Calculated properties

When Mg3CoO4 (Pm-3m) is calculated with r2SCAN+U, the maximum local magnetic moment is 2.56 μ_B, the saturation magnetization is 0.00 T and the energy gain of the FM state over the most stable alternative spin configuration is -91 meV per magnetic atom.

When Mn₃Pt₅ (Cmmm) is calculated with DFT-r2SCAN, the maximum local magnetic moment is 4.04 μ_B, the saturation magnetization is 0.42 T, the absolute spin polarisation at the Fermi level is 18 % and the energy gain of the FM state over the most stable alternative spin configuration is -132 meV per magnetic atom.

We ran DFT-r2SCAN on Li₃Fe₁₃Co₃₂Sn₁₄P₂ (P-4m2) and found that its maximum local magnetic moment is 3.14 μ_B, its saturation magnetization is 1.09 T, its absolute spin polarisation at the Fermi level is 97 % and its energy gain of the FM state over the most stable alternative spin configuration is 32 meV per magnetic atom.

When Sc3HfC2 (R-3m) is calculated with DFT-r2SCAN (remark: the magnetic order is undecided), the maximum local magnetic moment is 0.43 μ_B, the saturation magnetization is 0.00 T, the absolute spin polarisation at the Fermi level is 0.00 % and the energy gain of the FM state over the most stable alternative spin configuration is -1 meV per magnetic atom.

When Ti7O6N3 (P-31m) is calculated with DFT-r2SCAN (remark: the magnetic order is undecided), the maximum local magnetic moment is 0.25 μ_B, the saturation magnetization is 0.05 T, the absolute spin polarisation at the Fermi level is 34 % and the energy gain of the FM state over the most stable alternative spin configuration is 1 meV per magnetic atom.

We ran r2SCAN+rVV10 on Ti₆PdZn (Pm-3) and found that its maximum local magnetic moment is 0.39 μ_B, its saturation magnetization is 0.00 T, its absolute spin polarisation at the Fermi level is 0.00 % and its energy gain of the FM state over the most stable alternative spin configuration is -6 meV per magnetic atom.

When Zr₂Mn₂FeSi (Cmcm) is calculated with DFT-r2SCAN, the maximum local magnetic moment is 2.70 μ_B, the saturation magnetization is 0.00 T, the absolute spin polarisation at the Fermi level is 0.00 % and the energy gain of the FM state over the most stable alternative spin configuration is -28 meV per magnetic atom.

When Gd₇AlNbV₇O₃₂ (Cm) is calculated with DFT-HSE06 (remark: the magnetic order is undecided), the maximum local magnetic moment is 6.88 μ_B, the saturation magnetization is 0.13 T and the energy gain of the FM state over the most stable alternative spin configuration is -1 meV per magnetic atom.

We ran DFT-r2SCAN on Ag₈Ru₈O₂₇ (Pm) and found that its maximum local magnetic moment is 1.12 μ_B, its saturation magnetization is 0.03 T and its absolute spin polarisation at the Fermi level is 3 %.

When La₅Ni₂Si₃ (Pm) is calculated with DFT-r2SCAN (remark: the magnetic order is undecided), the maximum local magnetic moment is 0.08 μ_B, the saturation magnetization is 0.01 T and the absolute spin polarisation at the Fermi level is 9 %.

When Ta₂MnCo₃ (R-3m) is calculated with DFT-r2SCAN (remark: the magnetic order is undecided), the maximum local magnetic moment is 2.51 μ_B, the saturation magnetization is 0.56 T and the absolute spin polarisation at the Fermi level is 56 %.

We ran DFT-r2SCAN on Fe₂TcTl (I4/mmm) (remark: the magnetic order is undecided) and found that its maximum local magnetic moment is 2.79 μ_B, its saturation magnetization is 0.00 T, its absolute spin polarisation at the Fermi level is 0.00 % and its energy gain of the FM state over the most stable alternative spin configuration is -3 meV per magnetic atom.

When TaS₂ (P-62c) is calculated with r2SCAN+rVV10 (remark: the magnetic order is undecided), the maximum local magnetic moment is 0.33 μ_B, the saturation magnetization is 0.00 T, the absolute spin polarisation at the Fermi level is 0.00 % and the energy gain of the FM state over the most stable alternative spin configuration is -1 meV per magnetic atom.

When BeNiAl₄O₈ (R-3m) is calculated with r2SCAN+U, the maximum local magnetic moment is 1.76 μ_B, the saturation magnetization is 0.00 T and the energy gain of the FM state over the most stable alternative spin configuration is -3 meV per magnetic atom.

We ran DFT-r2SCAN on ScMn₅Ga₇ (Imm2) (remark: the magnetic order is undecided) and found that its maximum local magnetic moment is 3.52 μ_B, its saturation magnetization is 0.00 T, its absolute spin polarisation at the Fermi level is 0.00 % and its energy gain of the FM state over the most stable alternative spin configuration is -55 meV per magnetic atom.

When Co3Ir (P2/m) is calculated with DFT-r2SCAN, the maximum local magnetic moment is 2.02 μ_B, the saturation magnetization is 1.48 T, the absolute spin polarisation at the Fermi level is 35 % and the energy gain of the FM state over the most stable alternative spin configuration is 19 meV per magnetic atom.

We ran DFT-r2SCAN on Mn₅Fe₅Ga₂ (C2/m) and found that its maximum local magnetic moment is 3.80 μ_B, its saturation magnetization is 1.66 T, its absolute spin polarisation at the Fermi level is 42 % and its energy gain of the FM state over the most stable alternative spin configuration is -32 meV per magnetic atom.

When TiFe₃Co₈Ge₄ (Pm-3m) is calculated with DFT-r2SCAN, the maximum local magnetic moment is 3.12 μ_B, the saturation magnetization is 1.24 T, the absolute spin polarisation at the Fermi level is 100 % and the energy gain of the FM state over the most stable alternative spin configuration is 66 meV per magnetic atom.

We ran DFT-r2SCAN on rock-salt MnN (Fm-3m) and found that its maximum local magnetic moment is 3.30 μ_B, its saturation magnetization is 0.00 T, its absolute spin polarisation at the Fermi level is 0.00 % and its energy gain of the FM state over the most stable alternative spin configuration is -121 meV per magnetic atom. In experiments on MnN (theta-MnN, tetragonally distorted NaCl type, I4/mmm), the ordered moment is 3.3 μB (for Mn, 300 K, neutron powder diffraction).

When SmNb₄S₈ (P6₃/mmc) is calculated with DFT-r2SCAN (remark: 4f moments left out; the magnetic order is undecided), the maximum local magnetic moment is 0.09 μ_B, the saturation magnetization is 0.02 T, the absolute spin polarisation at the Fermi level is 22 % and the energy gain of the FM state over the most stable alternative spin configuration is 2 meV per magnetic atom.

When Nb₂CoSi₂ (C2/m) is calculated with DFT-r2SCAN, the maximum local magnetic moment is 0.71 μ_B, the saturation magnetization is 0.00 T, the absolute spin polarisation at the Fermi level is 0.00 % and the energy gain of the FM state over the most stable alternative spin configuration is -15 meV per magnetic atom.

We ran r2SCAN+U on Rb₂LiFeF₆ (Fm-3m) and found that its maximum local magnetic moment is 4.09 μ_B, its saturation magnetization is 0.00 T and its energy gain of the FM state over the most stable alternative spin configuration is -1 meV per magnetic atom.

We ran DFT-r2SCAN on CrIr₃ (P6₃/mmc) and found that its maximum local magnetic moment is 2.35 μ_B, its saturation magnetization is 0.27 T, its absolute spin polarisation at the Fermi level is 31 % and its energy gain of the FM state over the most stable alternative spin configuration is 13 meV per magnetic atom.

When CaCu₃Al₄O₁₂ (Im-3) is calculated with DFT-r2SCAN, the maximum local magnetic moment is 0.08 μ_B, the saturation magnetization is 0.06 T, the absolute spin polarisation at the Fermi level is 83 % and the energy gain of the FM state over the most stable alternative spin configuration is 5 meV per magnetic atom.